First-principles data

According to DFT-HSE06, monoclinic Ra2AcSbO6 (No. 12) has a volume of 17 Å^3/atom.
According to DFT-PBE, trigonal Li7NS2 (No. 164) has a volume of 13 Å^3/atom.
According to DFT-PBE, cubic LiCu2Si (No. 225) has a volume of 12 Å^3/atom. Measurements on it find a volume of 12.04 Å³/atom (diffraction).
At the DFT-r2SCAN level, Ni2ZrTe2 (I-42d) shows a volume of 21 Å^3/atom.
According to r2SCAN+rVV10, monoclinic BaSe2 (No. 15) has a volume of 33 Å^3/atom. As measured, it has a volume of 33.10 Å³/atom (diffraction).
At the DFT-HSE06 level, tetragonal LiAcSiO4 (No. 82) shows a volume of 13 Å^3/atom.
At the r2SCAN+rVV10 level, rhombohedral MnRhO3 (No. 148) shows a volume of 10 Å^3/atom.
At the r2SCAN+U level, monoclinic CrMoF6 (No. 14) shows a volume of 13 Å^3/atom.